* wurtzite lanthanum nitride(11-20) surface: r2SCAN+rVV10 IP 2.1 eV
* chalcopyrite beryllium silicon nitride(110) surface: r2SCAN meta-GGA IP 6.4 eV
* SiB<sub>3</sub>CP<sub>3</sub>(11-20) surface (space group P3m1, no. 156): r2SCAN meta-GGA IP 5.2 eV
* NaTaN2 (space group R-3m), (10-14) surface: r2SCAN meta-GGA IP 4.2 eV
* BaAuP (space group Cmcm), (100) surface: r2SCAN+rVV10 IP 3.7 eV
* 1T-ZrS2 (space group P-3m1), (0001) surface: rev-vdW-DF2 IP 6.5 eV [experiment: ZrS2 (P-3m1): ionisation energy 6.9 eV (single crystal, (001) face, photoemission threshold)]
* RhTaO<sub>4</sub>(100) surface (space group I4<sub>1</sub>md, no. 109): r2SCAN+rVV10 IP 6.4 eV
* ThTe<sub>2</sub> (thorium ditelluride) (space group P6<sub>3</sub>/m, no. 176), (10-10) surface plane: r2SCAN+rVV10 IP 5.8 eV